compound, method, shear modulus (Hill average) [GPa], Young's modulus (Hill average) [GPa], elastic constant C11 [GPa], elastic constant C12 [GPa], elastic constant C13 [GPa], experiment
2H-zinc(II) sulfide, GGA-PBEsol, 33.88, 88.99, 127.0, 60.72, 47.21, "shear modulus 33.3 GPa (single crystal), Young's modulus 87.3 GPa (single crystal), C11 131.2 GPa, C12 60 GPa (single crystal, ultrasonic), C13 50.9 GPa"